Simulation summary

HfSe2 (space group P21/c), +2% biaxial strain in the (100) plane; PET-OMAD-S (machine-learned potential); elastic strain energy 7.215 meV atom⁻¹; mean in-plane stress σ∥ (positive = tensile) 2.532 GPa
SnGeC3 (space group R3m); PBEsol; average volume per atom 12 A^3/atom
NaPF6 (space group Fm-3m); PBEsol; CBM effective mass 0.68 m0
NaRhO2 (space group R-3m); PBE (remark: doubtful); average DOS within approximately ±0.2 eV of the Fermi level 0.203 states/eV per atom
InGaSe2 (space group P-6m2), (0001) biaxial strain, ε = +0.8%; PBEsol+D3(BJ); CBM effective mass 0.08 m0
Hg2As3I (space group C2/c); PBE; lattice parameter a 8.518 Å; unit-cell edge length b 9.661 Å; c-axis length 8.382 Å; crystallographic density Dx 7.307 g cm⁻³; mean NN distance 2.658 Å; β (conventional cell) 97.24 degrees
CoCu (space group P3m1), +1.5% biaxial strain in the (0001) plane; MACE-MPA-0 (machine-learned potential); average volume per atom 12 A^3/atom
Ni3Fe (space group R-3m), uniaxial [11-20] strain of +2%, laterally clamped; MACE-MPA-0 (machine-learned potential); elastic strain energy 4.221 meV atom⁻¹; uniaxial stress (tension positive) 5.842 GPa
Sb4SeTe5 (space group R-3m); PET-OMat-S+D3(BJ) (machine-learned potential) (remark: without LO-TO splitting); maximum zone-center phonon frequency (no LO-TO splitting) 180 cm^-1
In2Al2PAs3 (space group Cm), -1.6% uniaxial strain along [010]; HSE06@PBE; calculated minimum direct band gap 1.525 eV
TiTaMo4 (space group Amm2); rVV10 (remark: doubtful: it includes the strain energy of another functional's geometry); E_form -0.1 eV per atom
wurtzite GaSb (space group P63mc), at 2 GPa; GW (G0W0 from PBEsol); calculated minimum direct band gap 0.668 eV [expt.: GaSb (P63mc): band gap = 0.84 eV (nanostructure, monochromated valence EELS onset)]
Ni (space group Fm-3m); EAM (force field); G_VRH 83.92 GPa; Young's modulus E in the Hill approximation 218.1 GPa; stiffness matrix element C11 241.2 GPa; stiffness matrix element C12 151.2 GPa; stiffness matrix element C44 127.3 GPa; Poisson's ratio νH in the Hill approximation 0.299 [expt.: shear modulus = 78.5 GPa (fcc), Young's modulus = 210 GPa (fcc), C11 = 250.8 GPa (single crystal, 298 K), C12 = 150 GPa (rounded values), C44 = 124.7 GPa (cubic, single crystal, 298 K), Poisson's ratio = 0.31 (fcc, 298 K)]
LaLuGa2O6 (space group I-42m); r²SCAN; average volume per atom 11 A^3/atom
Sr2ZrSnO6 (space group C2/m); PBEsol (remark: doubtful); harmonic average of the effective mass of holes over crystal directions 2.117 m0
BaPbZr2O6 (space group Pmm2); PW91; average volume per atom 15 A^3/atom
RhAl2 (space group Fm-3m); WC; average DOS within approximately ±0.2 eV of the Fermi level 0.478 states/eV per atom; Fermi-surface average of vF 8.043 10⁵ m/s
Ho2Co2In (space group Pbam); PBE (remark: 4f levels left out); calculated lowest unoccupied minus highest occupied band energy on the Brillouin-zone sampling grid (can exceed the band gap, 0 if smaller than 0.1 eV) 0.00 eV
BaSrTi2O6 (space group Fm-3m), +1.5% biaxial strain in the (001) plane, other dimensions held; PBEsol (remark: doubtful); harmonic average of the effective mass of holes over crystal directions 1.164 m0
ScInGa2O6 (space group P-3m1); HSEsol; calculated minimum direct band gap 3.918 eV
Ge6SSe2Te3 (space group C2/m); LDA; E_form -0.1 eV per atom
Fe2TiO4 (space group I41/amd); r²SCAN; largest local spin magnetic moment μ_spin 3.610 Bohr magnetons [expt.: Fe2TiO4 (phase not stated): ordered moment = 4.2 μB (for Fe, 4.2 K)]
MgZn3O4 (space group Cm); PBEsol (remark: without LO-TO splitting); maximum zone-center phonon frequency (no LO-TO splitting) 544 cm^-1
Zn4ReGa (space group F-43m); LDA; average DOS within approximately ±0.2 eV of the Fermi level 0.632 states/eV per atom